Computed values

| Formula | Symmetry | measured | Method | B0 [GPa] |
|---|---|---|---|---|
| La2NiO4 | Cmce | - | r2SCAN+U | 141 |
| Mg4MnGe3O12 | R-3 | - | r2SCAN+U | 186 |
| Li3Ta2VO6 | Cmcm | - | r²SCAN | 172 |
| TiGe2O6 | Cc | - | r²SCAN | 16 |
| Bi2ZnTe2S2 | R-3m | - | r2SCAN+rVV10 | 34 |
| scandium sesquisulfide | Cm | - | r2SCAN+rVV10 | 68 |
| Ti3Ga2B4 | P-6m2 | - | PBEsol | 169 |
| Ba40MoGeBi14O16 | I4/mmm | - | r2SCAN+rVV10 | 40 |
| RbCu(OH)4 | Amm2 | - | r2SCAN+rVV10 | 34 |
| 1T-vanadium(IV) sulfide | P-3m1 | - | r2SCAN+rVV10 | 42 |
| ThOs2P2 | P4/nmm | - | r2SCAN+rVV10 | 229 |
| BaMg4Te4S | P2_13 | - | r2SCAN+rVV10 | 31 |
| Sn3GeO8 | Cmmm | - | r²SCAN | 216 |
| Ge4Se3S | R3m | - | r2SCAN+rVV10 | 40 |
| KPbCl3 | Pnma | - | r2SCAN+rVV10 | 22 |
| LiNd3SiS7 | P6_3 | - | r²SCAN | 70 |
| ThZr2O6 | P-31m | - | r²SCAN | 171 |
| lead palladium oxide | Imma | - | r2SCAN+rVV10 | 101 |
| La2GaAl3 | R-3m | - | r²SCAN | 70 |
| CuMn2AlO6 | C2/c | - | r2SCAN+U | 103 |
| MnPd3Cd2 | P2/m | - | r²SCAN | 131 |
| Re5GeB2 | I4/mcm | - | r²SCAN | 322 |
| Cr2N | Pbcn | Cr2N (P-31m): bulk modulus 275 GPa (powder, synchrotron X-ray diffraction in a diamond anvil cell) | r²SCAN | 157 |
| Ni2CuGa | I4/mmm | - | PBEsol | 193 |
| copper(I) perrhenate | Cmcm | CuReO4 (I41cd): bulk modulus 26 GPa (295 K, synchrotron X-ray diffraction in a diamond anvil cell with helium) | r2SCAN+U+rVV10 | 40 |
| DyTiFe11 | Imm2 | - | r²SCAN | 139 |
| Li2HgS2 | C2/m | - | r2SCAN+rVV10 | 30 |
| ZnRe3N6 | P63/mcm | - | r²SCAN | 183 |
| Gd6Y6Al16Si3O48 | R3 | - | r²SCAN | 174 |
| Hf3(BO3)4 | I-43d | - | r²SCAN | 86 |
| Cs2CuGaBi2 | P4_2/m | - | r²SCAN | 15 |
| InGaSeS | R3m | - | r2SCAN+rVV10 | 31 |